Computed values

## L10 FeNi, +0.5% isotropic strain within the (110) plane
r2SCAN results
lattice constant a: 2.514 Å
lattice constant c: 3.545 Å
density: 8.492 g/cm³
mean distance to the nearest neighbour: 2.502 Å
shortest distance from Ni to its first shell of neighbours: 2.502 Å
longest distance from Ni to its first shell of neighbours: 2.518 Å
experimental value: unstrained FeNi (P4/mmm): a = 2.533, c = 3.582 Å (diffraction); unstrained FeNi (tetrataenite, P4/mmm): density = 8.275 g/cm³ (calculated from cell)

## CaB₂SiO₆ (space group R3̄)
r2SCAN results
lattice constant a: 4.624 Å
lattice constant c: 15.32 Å
density: 3.263 g/cm³
mean distance to the nearest neighbour: 1.518 Å